We ran LDA on L10 PtCo (space group P4/mmm) (remark: not the ground state) and found that its volume per atom is 12.4 Å³/atom. Experimentally, it has a volume of 13.34 Å³/atom (diffraction).

We ran PBEsol on Al₇NiRh₂Pt₄ (space group #12) and found that its lowest optical-branch frequency at the BZ center (negative for an imaginary mode) is 70.89 cm⁻¹.

We ran PET-OMAD-S (machine-learned potential) on ε-Ti₂N (space group #136) ((100) in-plane biaxial strain of -2.4%) and found that its total energy per atom referenced to zero strain is 2.943 meV per atom and its direction-averaged in-plane stress σip (positive for tension) is -2.480 GPa.

We ran LDA on CSe2 (space group P42/mnm) (started as P41212) (remark: doubtful: it includes the strain energy of another functional's geometry) and found that its energy relative to the P42/mnm phase is -3.67 meV per atom.

When orthorhombic Cr₂B is calculated with SOGGA, the electronic density of states near the Fermi level (within about 0.4 eV) is 0.818 states/eV per atom.

We ran vdW-DF-cx+U on MnCa₂SbO₆ (space group #12) (remark: not the ground state) and found that its magnetic moment per atom is 0.40 Bohr magnetons per atom.

When Sr4PdAu3 (space group Pmm2) (+0.75% uniaxial strain along [001]) is calculated with PBEsol (remark: doubtful), the electronic density of states near the Fermi level (within about 0.2 eV) is 0.479 states/eV per atom.

We ran LDA on PtRhFeV (space group #47) (remark: doubtful) and found that its magnetic moment per atom is 0.36 Bohr magnetons per atom.

When Al₃Co₂Ce (space group #191) is calculated with PBEsol, the elastic stiffness coefficient c12 is 87.40 GPa, the elastic stiffness coefficient c13 is 96.15 GPa, the elastic stiffness coefficient c33 is 222.0 GPa, the elastic stiffness coefficient c44 is 82.40 GPa, the VRH Poisson's ratio is 0.293 and the aggregate compressional wave velocity VP is 5.868 km s⁻¹.

When Al₈Ga₄PtAgLa₂ (space group #139) is calculated with vdW-DF3-opt1, the electronic density of states near the Fermi level (within about 0.4 eV) is 0.257 states/eV per atom.

When Ag₅Pd₄ (space group #71) ((100) in-plane biaxial strain of -3%) is calculated with r2SCAN, the calculated Eg is 0.00 eV.

We ran LDA on GePb₈C₃ (space group #156) (remark: doubtful: it includes the strain energy of another functional's geometry) and found that its heat of formation is 0.89 eV/atom.

When Sn₂GeZnSe₄ (space group #6) is calculated with rVV10 (remark: without LO-TO splitting), the highest optical phonon frequency at Γ is 207 cm⁻¹.

We ran r²SCAN-L on Cu3AsS3Se (space group Amm2) (remark: doubtful: it includes the strain energy of another functional's geometry) and found that its relative energy vs. Cm ordering is 1.442 meV per atom.

When UCa₂As₂O₁₀ (space group #12) is calculated with PBEsol (remark: doubtful), the hole effective mass mh* harmonically averaged over directions is 3.054 m_e.

When Al₄CuCo₅ (space group #123) (at 10 gigapascals) is calculated with LDA, the magnetic moment per atom is 0.00 Bohr magnetons per atom.